When gallium(III) antimonide in P4/mmm is calculated with GGA-PBEsol (remark: doubtful: the k-mesh, or the interpolation on it, may be too coarse), the lowest optical phonon frequency at Γ (imaginary shown as negative) is 34.78 cm⁻¹.

In experiments on Si3N4 (amorphous), the electron mass is 0.5 m_e (film, approximate value). When β-Si3N4 in P63/m (at 10 GPa) is calculated with r²SCAN, the average electron effective mass is 0.49 m_e.

When LaSi2TaO8 in I-4m2 is calculated with GGA-PBEsol (remark: doubtful), the average electron effective mass is 2.13 m_e.

We ran GGA-PBEsol on LaScBr4Cl2 in Pm (ε = +1.5% along [001], all other strain components zero) (remark: doubtful: it relaxed to a cell whose proportions differ from the given one's by over 8%) and found that its directional harmonic mean hole mass ⟨1/mh*⟩⁻¹ is 1.741 m_e, its E(ε) − E(0) is 0.212 meV/atom and its uniaxial tensile stress (negative in compression) is 0.146 GPa.

When rock-salt PbTe in Fm-3m (+2.4% uniaxial strain along [001], other dimensions held) is calculated with GGA-PBEsol, the ⟨dNN⟩ is 3.217 Å, the shortest Pb nearest-neighbour distance is 3.217 Å and the maximum first-shell bond length around lead is 3.295 Å.

We ran PBE+U on MnFeOS in R3m and found that its calculated energy band gap is 0.00 eV.

When unstrained ZrN (Fm-3m) is measured, the volume is 11.99 Å³/atom (diffraction). When rock salt zirconium mononitride (+1% (001) biaxial strain) is calculated with DFT-LDA, the average volume per atom is 11.8 A^3/atom.

We ran MEAM (force field) on CrFe4 in C2/m and found that its GH is 85.50 GPa and its Hill Young's modulus EH is 221.3 GPa.

When In2S3 (γ, P-3m1) is measured, the optical gap is 1.44 eV (300 K, Sb-doped, absorption). When γ-indium sulphide is calculated with GW (G₀W₀@LDA), the calculated energy band gap is 1.24 eV.

We ran GGA-PBE on SrNi2As2 in I4/mmm (biaxially strained by +2.4% in the (001) plane, cell otherwise fixed) and found that its ⟨dNN⟩ is 2.600 Å, its shortest Ni nearest-neighbour distance is 2.404 Å and its maximum first-shell bond length around nickel is 2.404 Å.

When TaSTe in R3m is calculated with r²SCAN+D3(BJ), the ρ_calc is 8.200 g/cc, the ⟨dNN⟩ is 2.576 Å, the a-axis lattice constant is 3.500 Å, the unit-cell edge length c is 19.51 Å and the average distance from the Ta site to its 3 nearest neighbors is 2.467 Å.

We ran GGA-PBE on SbNiO3 in R3 and found that its average volume per atom is 12.0 A^3/atom.